Calculated properties

DFT (r2SCAN) run on MgPtH in P4/mmm, tetragonal finished: volume per atom = 11.6 Å3/atom
r²SCAN, of the electrons alone, at long wavelengths run on Cs4OF2 in Cmmm, orthorhombic finished: optical refractive index = 1.769, linear birefringence = 0.045
r²SCAN+rVV10 run on cobalt(III) oxide hydroxide in Pnma, orthorhombic finished: formation enthalpy = -1.29 eV per atom
r²SCANh run on tungstia in P2_1/c, monoclinic finished: net spin moment = 0.00 μB/atom
DFT (r2SCAN) run on W2C in Pbcn, (101) surface finished: specific surface energy = 2.93 J/m^2
r²SCANh run on K2NaLaTc2O10 in P-4m2, tetragonal finished: net spin moment = 0.00 μB/atom
r²SCAN+rVV10 run on BaCu2Sb4 in Fddd, orthorhombic finished: highest zone-centre vibrational wavenumber excluding the longitudinal-optical (LO) shift = 204 cm-1, wavenumber of the softest optical phonon = -42 cm-1
r²SCAN+rVV10 run on tantalum diarsenide in C2/m, monoclinic finished: net spin moment = 0.00 μB/atom
DFT (r2SCAN) run on Li3Ag5Si4P8 in P2, monoclinic, temperature: 300 finished: max. principal κL (300 K, BTE, r2SCAN) = 1.10 W/(m·K), mean κ_lat at 300 K with no phonon–isotope scattering (r2SCAN phonon BTE) = 0.98 W/(m·K), fractional four-phonon contribution to the inverse lifetime of heat-carrying phonons at 300 K from Boltzmann transport theory at the r2SCAN level = 24.0 %, mean free path above which phonons carry half of the heat at 300 K (Boltzmann transport, r²SCAN) = 6.7 nm, phononic thermal conductivity κph parallel to the crystallographic a axis at 300 K from the BTE at the r2SCAN level = 1.10 W/(m·K), b-axis lattice thermal conductivity at 300 K from the Boltzmann transport equation with r2SCAN = 0.88 W/(m·K)
DFT (PBEsol) run on ordered In0.5Ga0.5 in P4/mmm, tetragonal finished: net spin moment = 0.00 μB/atom
DD-RSH-CAM with spin-orbit coupling run on brannerite-type CdV2O6 in C2/m finished: computed band gap = 4.63 eV
DFT (r2SCAN) run on Y5Mg4In17Sn4N30 in P3, trigonal finished: volume per atom = 15.3 Å3/atom
r²SCAN+rVV10 run on chalcopyrite magnesium silicon nitride(101) slab finished: specific surface energy = 2.89 J/m^2
r²SCAN+rVV10 run on AcIn3(10-10) slab in P6_3/mmc, hexagonal finished: specific surface energy = 0.89 J/m^2
DFT (r2SCAN) run on PaNbO5 in Pnma, orthorhombic finished: G = 77 GPa, Young's modulus (Y) = 203 GPa
DFT (r2SCAN) run on La4IrO7(20-1) slab in C2/m, monoclinic finished: specific surface energy = 0.73 J/m^2
DFT (r2SCAN) run on ScAlTeO6 in P312, trigonal finished: G = 103 GPa, Young's modulus (Y) = 260 GPa
r²SCANh run on ordered Mg0.5Cd0.5O in R-3m, rhombohedral finished: computed direct band gap = 3.37 eV, computed Eg^SOC = 2.90 eV, volumetric mass density = 6.32 g/cm³, E_hull (compound itself excluded from the hull) = 61 meV/atom
DFT (r2SCAN) run on BaSr3In6Ga2Ge15(10-14) slab in R3, rhombohedral (remark: perhaps lowered by a distortion) finished: specific surface energy = 0.70 J/m^2
AMSET without the carriers' screening of phonons (r²SCAN's bands fitted to HSE06's, with spin-orbit coupling) run on CsNi2CoO6 in P-31m, temperature: 600, bands: hse06, carriers: electrons, doping: 19 finished: thermoelectric power from AMSET for 10¹⁹ electrons/cm³ at 600 K = -565 μV K⁻¹, peak n-type thermoelectric power factor S²σ at 600 K from AMSET = 3.1 μW/(cm K²), peak n-type thermoelectric power factor S²σ at 600 K along the most favorable axis, from AMSET = 3.4 μW/(cm K²), AMSET peak σS² along the most favourable axis divided by σS² along the least favourable axis at equal n-type doping and 600 K = 1.2, peak n-type ZT at 600 K with an assumed lattice thermal conductivity = 0.18
hybrid DFT (HSE06) run on SrCdSn2O6 in P-1, triclinic finished: formation enthalpy = -1.83 eV per atom
Boltzmann equation in r²SCAN run on Hg2GeTe4 in I-4, tetragonal, temperature: 300 finished: average lattice thermal conductivity at 300 K from the Boltzmann transport equation with r2SCAN = 1.05 W/(m·K), minimum principal component of κph(300 K) from the BTE at the r²SCAN level = 0.81 W/(m·K), max/min LTC anisotropy at 300 K (DFT-r2SCAN + BTE) = 1.46, average frequency-normalised phonon linewidth at 300 K (Boltzmann transport, r2SCAN) = 2.93 %, fraction of the phonon thermal conductivity carried by interband tunneling at 300 K (r2SCAN BTE) = 4.88 % [experiment: thermal conductivity 1 W/(m K) (polycrystal, 323 K, less the electrons' part)]
G0W0 from r²SCAN (with r²SCAN's spin-orbit coupling added) run on ordered Cd0.75Zn0.25S in Pmn2_1, orthorhombic finished: computed direct bandgap Eg,dir (G0W0 with SOC) = 2.69 eV, computed difference between the direct and fundamental band gaps (G0W0+SOC) = 0.00 eV
r²SCAN+rVV10 run on LiZrIrSn in F-43m, cubic finished: volumetric mass density = 10.18 g/cm³, E_hull (compound itself excluded from the hull) = -125 meV/atom, atomization energy per atom = 5.52 eV per atom
r²SCAN+U run on Ba3VO5 in I4/mcm, tetragonal finished: volume per atom = 17.4 Å3/atom
r²SCAN+rVV10, from the Fermi surface run on ordered Mg0.5Zn0.5In in P4/mmm, tetragonal finished: average unscreened plasma frequency = 10.02 eV
phonons alone in r²SCAN, at 300 K run on Pd5CuBe3 in I4mm, tetragonal, spin-orbit: if heavy finished: resistivity due to phonon scattering at 300 K, calculated with the r2SCAN functional and any correction for spin-orbit interaction = 5.25 micro-ohm cm, electron λ_mfp (300 K, r2SCAN, any SOC correction applied) = 23.8 nm
HSEsol run on LaMg3Sb3 in Pnma finished: computed direct band gap = 0.68 eV, computed Eg^SOC = 0.41 eV, volumetric mass density = 4.85 g/cm³, E_hull (compound itself excluded from the hull) = 16 meV/atom
Boltzmann equation in PET-OMat, on a structure that the potential relaxed and DFT didn't run on ZnCoGa4O8 in F-43m, cubic, temperature: 300 finished: off-diagonal share of the lattice thermal conductivity at 300 K in an MLIP-based BTE calculation = 4.00 %, 4ph share of the total scattering rate of heat-carrying phonons at 300 K (phonon BTE with an ML potential) = 4.0 %, mean free path above which phonons carry half of the heat at 300 K (Boltzmann transport, machine-learned potential) = 113.9 nm, 300 K lattice thermal conductivity (LTC) along a from the Peierls–Boltzmann equation using a machine-learned potential = 18.36 W/(m·K), κL along b at 300 K (BTE, MLIP) = 18.36 W/(m·K), c-axis lattice thermal conductivity at 300 K from the Boltzmann transport equation with a machine-learned potential = 18.36 W/(m·K)
DFT (r2SCAN) run on Hf5Al6C9 in R-3m, rhombohedral finished: formation enthalpy = -0.67 eV per atom
DFT (PBEsol) run on NbV3O in P4/mmm, tetragonal finished: formation enthalpy = -0.85 eV per atom
DFT (r2SCAN) run on LuCu6Ta7O22 in C2, monoclinic, temperature: 300 finished: max. principal κL (300 K, BTE, r2SCAN) = 2.21 W/(m·K), mean κ_lat at 300 K with no phonon–isotope scattering (r2SCAN phonon BTE) = 2.02 W/(m·K), fractional four-phonon contribution to the inverse lifetime of heat-carrying phonons at 300 K from Boltzmann transport theory at the r2SCAN level = 15.4 %, mean free path above which phonons carry half of the heat at 300 K (Boltzmann transport, r²SCAN) = 3.8 nm, phononic thermal conductivity κph parallel to the crystallographic a axis at 300 K from the BTE at the r2SCAN level = 2.17 W/(m·K), b-axis lattice thermal conductivity at 300 K from the Boltzmann transport equation with r2SCAN = 1.92 W/(m·K)